Compound	Symmetry	Case	Functional	Remark	Result	experiment
WMoSe2Te2	P3m1	neutral Mo-on-Te antisite (next to 3 Mo), 24-atom cell, from the pure elements	rev-vdW-DF2	-	defect formation energy 4.26 eV	-
FeCo5	#187	(11-20) surface, d_slab = 6.1 Å	DFT-PBEsol	-	surface energy 2.84 J/m²	-
Ba3In2O6	I4/mmm	F substituting for O (next to 1 In), 8.33% F	DFT-PBEsol	doubtful	net spin moment of the cell 0.109 μB; largest spin moment on one atom 0.014 μB	-
AgBiS2	R-3m	(11-20) surface, 8.0 Å film	HSE06@PBE	-	calculated smallest direct gap 1.510 eV	-
K2Ba3Sr3	#160	(11-20) surface, d_slab = 3.5 Å	DFT-PBE	-	work function 2.33 eV	-
TaNiSi	F-43m	(110) surface, 9.9 Å film	DFT-PBE	-	work function 4.72 eV	-
β-FeB	-	-	DFT (LDA)	-	net moment 0.55 μB per atom	saturation moment per atom 0.56 μB (FeB type, bulk magnetic measurements)
niccolite (NiAs)	-	(11-20) surface, d_slab = 3.6 Å	revPBE+SOC	-	work function 4.52 eV	-
cubic BaTiO3	#221	-	hybrid DFT (HSE06)	-	calculated band gap 3.13 eV	band gap 3.41 eV (thermal gap from high-temperature equilibrium conductivity (above 600 C), conductivity minimum vs PO2)
W3Mo	#166	chromium-for-molybdenum substitution, biaxially strained by +1% in the (0001) plane ({111} in cubic notation), 12.5% replaced by chromium	DFT-PBE	-	lattice constant a 9.084 Å; lattice constant c 2.713 Å; mean distance from the doped site to its 8 nearest neighbours 2.737 Å; change in volume per atom -0.502 %	-
ZrSSe	#156	neutral sulfur on the selenium site (site 2 of 3), pure-element reservoirs, 36-atom supercell	r2SCAN+rVV10	doubtful: it includes the strain energy of another functional's geometry	defect formation energy -0.45 eV	-
Si2CN4	Aea2	(100) surface, 5.5 Å film	PBE+D3	-	electron affinity 3.01 eV	-
BaCuO2	#63	-	DFT (r2SCAN)	-	density of states within about 0.4 eV of the Fermi level 0.178 states/eV per atom	-
ZrTi2O	#65	-	WC	-	density of states within about 0.4 eV of the Fermi level 0.764 states/eV per atom	-
HfSn2S6	#12	-	PET-OMat-S+D3(BJ) (machine-learned potential)	-	bulk modulus 39 GPa	-
Cs2PdHgCl6	I4/mmm	-	SevenNet-0 (machine-learned potential)	-	volume 33.0 Å³ per atom	volume 30.03 Å³/atom (diffraction)
HfZrGe2O8	I-4	Ga substituting for Ge (site 2 of 2), 1 in 4	DFT-PBEsol	-	net spin moment of the cell 1 μB; largest spin moment on one atom 0.095 μB	-
L12 MnPt3	-	neutral manganese monovacancy, 32-site supercell	DFT-PBE	-	density of states within about 0.4 eV of the Fermi level 0.886 states/eV per atom; spin polarisation near the Fermi level 20.73 %; net spin moment of the cell 29.68 μB; largest spin moment on one atom 3.850 μB	-
TiTaCo2Si2	#31	(100) surface, d_slab = 3.6 Å	DFT-PBEsol	-	calculated band gap 0.00 eV	-
InGaS2	#186	two-dimensional crystal, number of layers: 1	DFT (LDA)	-	energy of formation -0.64 eV per atom	-
GeSiO4	#65	(010) surface, d_slab = 12.3 Å	DFT-PBEsol	-	surface energy 1.10 J/m²	-
Li2AgSn2	#141	(001) surface, d_slab = 14.9 Å	WC	doubtful: it includes the strain energy of another functional's geometry	surface energy 1.12 J/m²	-
Ba2SnTiO6	#225	indium-for-tin substitution, sublattice concentration 1/4	r2SCAN+rVV10	doubtful	net spin moment of the cell 0.291 μB; largest spin moment on one atom 0.025 μB	-
RbLaS2	#166	-	DFT (r2SCAN)	-	lattice constant a 4.317 Å; lattice constant c 22.97 Å	a = 4.296 Å (X-ray diffraction)